{"formula": "Ga4CoSc5", "sg": "P4/mmm", "xc": "SCAN", "net magnetization [μ_B/atom]": 0.06}
{"formula": "Bi2FeF8", "sg": "C2/m", "case": "+1.5% isotropic strain within the (001) plane", "xc": "r2SCAN", "net magnetization [μ_B/atom]": 0.36}
{"formula": "TaFe4Au", "sg": "F-43m", "xc": "PBEsol", "net magnetization [μ_B/atom]": 1.03}
{"formula": "NiLu2O4", "sg": "Fmmm", "xc": "PBEsol+SOC", "net magnetization [μ_B/atom]": 0.00}
{"formula": "Cu3Ni6Ru4Co2", "sg": "C2/m", "case": "ε_[010] = -0.75%, uniaxial", "xc": "HSE12", "net magnetization [μ_B/atom]": 0.89}
{"formula": "CrPt5", "sg": "Pm", "xc": "HSEsol", "net magnetization [μ_B/atom]": 0.04}
{"formula": "Ni2Co4TaTi", "sg": "Pmm2", "xc": "LDA", "net magnetization [μ_B/atom]": 0.00}
{"formula": "Cr2FeS4", "sg": "Fd-3m", "case": "ε_[001] = +1%, uniaxial", "xc": "r2SCAN", "net magnetization [μ_B/atom]": 0.29, "experiment": "Cr2FeS4 (Fd-3m): net moment 0.269 μB/atom (at 4.2 K, by magnetometry, on a single crystal)"}
{"formula": "Fe2ZrGa2", "sg": "I4/mmm", "xc": "AM05", "net magnetization [μ_B/atom]": 0.82}
{"formula": "Heusler Co2MnGe", "case": "+1.6% isotropic strain within the (001) plane", "xc": "LDA", "net magnetization [μ_B/atom]": 1.25, "experiment": "unstrained Co2MnGe (Fm-3m): saturation moment per atom 1.28 μB"}
{"formula": "Mn2Sr3O5", "sg": "Immm", "xc": "r2SCAN", "net magnetization [μ_B/atom]": 0.69}
{"formula": "Au2Ni", "sg": "C2/m", "case": "at p = 16 GPa", "xc": "HSE06", "remark": "doubtful: the cell isn't fully relaxed", "net magnetization [μ_B/atom]": 0.31}